Q: What does PET-OMat-S (machine-learned potential) give for rhombohedral Al₄As₃InP₂ [R3m]?
A: The average volume per atom is 23.5 Å³/atom.

Task: estimate the HSE result for orthorhombic C₂CaRh₂ [Fddd].
Answer: average volume per atom 13.4 Å³/atom

Q: What does PET-OMat-S (machine-learned potential) give for rhombohedral AcCsSeTe [R3m]?
A: The average volume per atom is 43.0 Å³/atom.

Experiment gives unstrained PbTe (Fm-3m) a volume of 33.60 Å³/atom (diffraction).
Task: estimate the GGA-PBEsol result for PbTe [P63/mmc] (-1.2% biaxial strain in the (11-20) plane).
Answer: average volume per atom 33.7 Å³/atom

Task: estimate the GGA-PBEsol result for orthorhombic GaMn₆Si₃Sn₂ [Cmmm] (at 8 GPa).
Answer: average volume per atom 12.1 Å³/atom

Q: What does HSE give for orthorhombic Ge₂HfLa₂Zr [Immm]?
A: The average volume per atom is 25.5 Å³/atom.

Q: What does HSEsol give for rhombohedral Hg₂Mg₃S₅ [R3m]?
A: The average volume per atom is 23.4 Å³/atom.

Task: estimate the r²SCAN result for monoclinic Cd₂Cs₂SSe₂ [C2/m] (-1% biaxial strain in the (100) plane).
Answer: average volume per atom 33.6 Å³/atom

Q: What does GGA-PBEsol give for tetragonal Ba₂IrO₄ [I4/mmm] (-1% biaxial strain in the (110) plane)?
A: The average volume per atom is 14.8 Å³/atom.

Task: estimate the HSE result for double perovskite Ba₂NbO₆Sc [Fm-3m].
Answer: average volume per atom 13.9 Å³/atom

Q: What does r²SCAN+SOC give for cubic Cu₃LiTe₄Ti [P-43m]?
A: The average volume per atom is 25.1 Å³/atom.

Task: estimate the PET-MAD-S 1.6 (machine-learned potential) result for monoclinic Ra₂Rb₂S₃ [C2/m].
Answer: average volume per atom 42.3 Å³/atom

In the lab, K2O (Fm-3m) shows a volume of 22.22 Å³/atom (diffraction).
Task: estimate the ωB97X result for tetragonal dipotassium oxide [P4₂/mnm].
Answer: average volume per atom 25.9 Å³/atom

In experiments on TiO2 (Pnma) at ambient pressure, the volume is 11.43 Å³/atom (diffraction).
Task: estimate the PET-OMAD-S (machine-learned potential) result for ramsdellite titanium dioxide (at 10 GPa).
Answer: average volume per atom 10.1 Å³/atom

Q: What does HSE give for Zr2GaN [R-3m]?
A: The average volume per atom is 16.0 Å³/atom.

Task: estimate the WC result for rhombohedral Mg₃O₅Zn₂ [R-3m] (at 4 GPa).
Answer: average volume per atom 9.4 Å³/atom

Q: What does MACE-MPA-0 (machine-learned potential) give for orthorhombic P₂PdRb₂ [Cmcm]?
A: The average volume per atom is 29.9 Å³/atom.

Q: What does SevenNet-0 (machine-learned potential) give for tetragonal CuHgNaSe₄Sn [I-4]?
A: The average volume per atom is 28.5 Å³/atom.

Q: What does SevenNet-l3i5 (machine-learned potential) give for orthorhombic PtRb₂Te₂ [Immm]?
A: The average volume per atom is 36.3 Å³/atom.

Task: estimate the PET-OMat-S (machine-learned potential) result for NbRu3Al2 [Cmmm].
Answer: average volume per atom 14.5 Å³/atom

Q: What does GGA-PBEsol give for BaPt2P4 [Immm]?
A: The average volume per atom is 19.5 Å³/atom.

Q: What does r²SCAN give for orthorhombic B₄ScW₂ [Immm]?
A: The average volume per atom is 10.0 Å³/atom.

Measurements on Cd2SnO4 (Pbam) find a volume of 12.51 Å³/atom (diffraction).
Q: What does GGA-PBEsol give for orthorhombic cadmium stannate?
A: The average volume per atom is 12.6 Å³/atom.

Q: What does PET-OMat-S (machine-learned potential) give for tetragonal AlLaMgMn₂ [I-4m2] (remark: doubtful: it relaxed to a cell whose proportions differ from the given one's by over 8%)?
A: The average volume per atom is 20.9 Å³/atom.

Q: What does GGA-PBEsol give for ScGaN2 [R-3m] (-2% uniaxial strain along [0001])?
A: The average volume per atom is 10.2 Å³/atom.

Experiment gives SiC (P3m1) a volume of 10.33 Å³/atom (diffraction).
Q: What does HSE give for 15R-silicon carbide [R3m]?
A: The average volume per atom is 10.3 Å³/atom.

Task: estimate the HSE result for rhombohedral AsBi₂H₃Sr₃Zn₃ [R3].
Answer: average volume per atom 21.4 Å³/atom

Task: estimate the r²SCAN result for orthorhombic B₅N₃P₂ [Imm2].
Answer: average volume per atom 8.0 Å³/atom

Q: What does PET-OMAD-S (machine-learned potential) give for cubic AgBaBiSr [F-43m]?
A: The average volume per atom is 33.5 Å³/atom.

Q: What does DFT-LDA give for half-Heusler IrNbSn?
A: The average volume per atom is 19.3 Å³/atom.

Q: What does r²SCAN50 give for cubic K₂O₆WZr [Fm-3m]?
A: The average volume per atom is 12.7 Å³/atom.

Q: What does OFR2 give for tetragonal AgAuSc [I4mm] (+1% uniaxial strain along [110])?
A: The average volume per atom is 18.1 Å³/atom.